Computed values

We ran r²SCAN on lanthanum lead tantalum oxide (LaPb2TaO6) in C2/m (biaxially strained by -2.4% in the (001) plane) and found that its electron effective mass is 0.39 m_e. We ran PW91 on strontium calcium titanium oxide (SrCaTi2O6) in P4mm (biaxially strained by +3.6% in the (001) plane) and found that its calculated smallest direct gap is 2.061 eV. We ran GGA-PBE on titanium iridium platinum silicide (Ti2IrPtSi4) in Pm (biaxially strained by -1.5% in the (100) plane) and found that its density of states within about 0.2 eV of the Fermi level is 0.398 states/eV per atom. We ran GGA-PBE on lithium iron tin oxide (LiFeSnO4) in I-4m2 (remark: doubtful) and found that its electron effective mass is 6.63 m_e. In the lab, RbAgO (I4/mmm) shows a volume of 23.74 Å³/atom (diffraction). We ran GGA-PBEsol on RbAgO in I4/mmm and found that its volume is 24 Å³/atom. When vanadium molybdenum silicide (VMo4Si10) in I4/mmm is calculated with PET-OMAD-S (machine-learned potential), the formation energy is -0.6 eV/atom. When NiGa (Pm-3m) is measured, the volume is 12.02 Å³/atom (diffraction). We ran rev-vdW-DF2 on beta-NiGa and found that its volume is 12 Å³/atom. We ran PET-MAD-S 1.6 (machine-learned potential) on YPd2Si2 in I4/mmm (remark: without LO-TO splitting) and found that its highest zone-center phonon is 449 cm-1. As measured, unstrained AlP (F-43m) has a band gap of 2.5 eV (300 K). We ran GGA-PBE on zinc-blende AlP (biaxially strained by +1.6% in the (110) plane) and found that its calculated band gap is 1.5 eV. We ran RPBE on zirconium iron telluride (Zr6FeTe2) in P-62m and found that its density of states within about 0.2 eV of the Fermi level is 0.852 states/eV per atom. When PbSi3C2Ge2 in P3m1 is calculated with PET-MAD-S 1.6 (machine-learned potential) (remark: without LO-TO splitting), the highest zone-center phonon is 758 cm-1. We ran MACE-MPA-0+D3(BJ) (machine-learned potential) on magnesium zinc tin oxide (MgZnSn2O6) in R3 and found that its lowest optical phonon at the zone centre (negative if imaginary) is 123.1 cm⁻¹.